revPBE predicts that PbFeO(BO<sub>3</sub>) (Pnma, No. 62) (remark: in its own antiferromagnetic order) has a magnetization M of 0.0 μB/atom. BEEF-vdW predicts that C14 ScOs<sub>2</sub> has a magnetization M of 0.0 μB/atom. revPBE+D3 predicts that D03 Mn<sub>3</sub>Si (remark: in its own antiferromagnetic order) has a magnetization M of 0.0 μB/atom. vdW-DF3-opt2 gives Ni<sub>3</sub>P (I-4, No. 82) a magnetization M of 0.0 μB/atom. vdW-DF2 predicts that C14 TiCr<sub>2</sub> (P6<sub>3</sub>/mmc, No. 194) has a magnetization M of 0.0 μB/atom. OFR2 predicts that Heusler Co<sub>2</sub>VGa has a magnetization M of 0.5 μB/atom. In the lab, it shows a saturation moment per atom of 0.487 μB (L2_1). RPBE predicts that Nb<sub>3</sub>Au (Pm-3n, No. 223) has a magnetization M of 0.0 μB/atom. vdW-DF3-opt2 predicts that KYbSiS<sub>4</sub> (P2<sub>1</sub>, No. 4) has a magnetization M of 0.1 μB/atom. RPBE predicts that CeRu2Si2 (I4/mmm, no. 139) (remark: in its own antiferromagnetic order) has a magnetization M of 0.0 μB/atom. B3LYP predicts that CsCl-type HfRu has a magnetization M of 0.0 μB/atom. optB88-vdW predicts that C14 LaOs<sub>2</sub> has a magnetization M of 0.0 μB/atom. optB86b-vdW predicts that half-Heusler MnPtSn (F-43m) has a magnetization M of 1.2 μB/atom. Experimentally, MnPtSn (F-43m) has a saturation moment per atom of 1.17 μB (ground state). GGA-PBEsol gives gamma′-Ni<sub>3</sub>Al a magnetization M of 0.2 μB/atom. In the lab, it shows a net moment of 0.0563 μB/atom (at a low temperature). r2SCAN0 gives chromite (FeCr<sub>2</sub>O<sub>4</sub>) (remark: in its own antiferromagnetic order) a magnetization M of 0.0 μB/atom. Experimentally, FeCr2O4 (Fd-3m) has a saturation moment per atom of 0.12 μB (spinel). HSE06+D3 predicts that NiCr2O4 (Fd-3m) (remark: D3 may have made this false; in its own antiferromagnetic order) has a magnetization M of 0.0 μB/atom. Measurements on it find a saturation moment per atom of 0.0471 μB (spinel). optB88-vdW predicts that dhcp La has a magnetization M of 0.0 μB/atom. r2SCAN meta-GGA gives monoclinic CrS (remark: in its own antiferromagnetic order) a magnetization M of 0.0 μB/atom. r2SCAN+D3 gives distorted inverse spinel LiCuVO<sub>4</sub> (remark: in its own antiferromagnetic order) a magnetization M of 0.0 μB/atom. Measurements on it find a saturation moment per atom of 0.1643 μB (single crystal, in a saturating field, along c, 1.3 K, pulsed-field magnetisation). HSEsol predicts that Ba<sub>3</sub>Gd<sub>2</sub>P<sub>4</sub>S<sub>16</sub> (Pbcn, No. 60) (remark: in its own antiferromagnetic order) has a magnetization M of 0.0 μB/atom. r2SCAN+rVV10 predicts that Fe<sub>2</sub>MnSi (Fm-3m, No. 225) (remark: in its own antiferromagnetic order) has a magnetization M of 0.0 μB/atom. Experiment gives it a saturation moment per atom of 0.4625 μB (2 K, spontaneous magnetization). BEEF-vdW gives delta-TiH<sub>2</sub> a magnetization M of 0.0 μB/atom. HSEsol gives Fe<sub>3</sub>Al (Fm-3m, No. 225) a magnetization M of 2.1 μB/atom. In the lab, Fe3Al (Fm-3m) shows a saturation moment per atom of 1.3 μB. r2SCAN+D4 gives hexagonal FeGe (P6/mmm, No. 191) (remark: in its own antiferromagnetic order) a magnetization M of 0.0 μB/atom. Experimentally, FeGe (cubic B20, P213) has a saturation moment per atom of 0.5 μB. HSEsol gives Co<sub>3</sub>S<sub>4</sub> (Fd-3m, No. 227) (remark: in its own antiferromagnetic order) a magnetization M of 0.0 μB/atom.